Compound, Space group, System, Theory, Remark, Calculated energy gap [eV], lab value
Mo2W2ReS9Te, Cm, -, HSEsol, doubtful, 0.21, -
Sc2Cu2Sn, P4/mbm, "(101) slab, 7.8 Å film", DFT-r2SCAN, -, 0.00, -
Ag3AuO4, P-1, -, DFT-r2SCAN, -, 0.00, -
Y3NiCu2Al3, P-62m, "(10-10) slab, 12.0 Å film", DFT (LDA), -, 0.00, -
Ti2Ru5Al3, P2/m, "(110) slab, 5.5 Å film", DFT-HSE06, -, 0.00, -
GdCd3, P63/mmc, -, DFT-HSE06, -, 0.00, -
W3MoC4, -, "film with its surfaces parallel to the (100) planes, about 7 Å thick ({11-20} on the underlying hexagonal axes), with Cr for the outermost Mo", DFT-r2SCAN, -, 0.00, -
Hf2MoPtSi2, Pmc21, "(110) surface, 10.1 Å film", DFT-HSE06, -, 0.00, -
Zr2Pt2Te2SSe5, Pm, -, vdW-DF-cx, -, 0.00, -
C54 RuAl2, -, -, DFT-HSE06, -, 0.59, "band gap 0.3 eV (polycrystal, 95% dense, Arrhenius fit of resistivity above 500 K)"
HoPO4, I41/amd, "(110) slab, 9.8 Å film", DFT-HSE06, doubtful, 5.89, -
PdTl2Br2Cl4, I4/mmm, "(101) slab, 11.3 Å film", DFT-r2SCAN, -, 1.02, -